Computed values

compound & space group & case & measured & functional & remark & mean atomic volume [Å³/atom] \\
\hline
GaN & P-6m2 & - & GaN (P63mc): volume 11.52 Å³/atom (diffraction) & rev-vdW-DF2 & - & 14 \\
MgPb & Pmma & +2% uniaxial strain along [010] & - & EAM (force field) & doubtful: it relaxed to a cell whose proportions differ from the given one's by over 8% & 26 \\
tetragonal ordered Zn$_{2}$Ge$_{0.5}$Si$_{0.5}$O$_{4}$ & I$\bar{4}$ & uniaxial strain ∥ [100]: +4.5% & - & rigid-ion Morse (force field) & - & 12 \\
WMoO6 & Imma & +1% uniaxial strain along [010] & - & PBEsol & - & 14 \\
rhombohedral VTiO$_{3}$ & R$\bar{3}$ & -1% (11$\bar{2}$0) biaxial strain & - & PBE & - & 10 \\
tetragonal TaP & I4$_{1}$md & - & - & r²SCAN & - & 16 \\
zinc-blende InSb & F$\bar{4}$3m & uniaxial strain ∥ [110]: -1% & unstrained InSb (F-43m): volume 34.12 Å³/atom (diffraction) & WC & - & 34 \\
trigonal Ge$_{7}$C & P3m1 & -1.6% (0001) biaxial strain & - & r²SCAN & - & 20 \\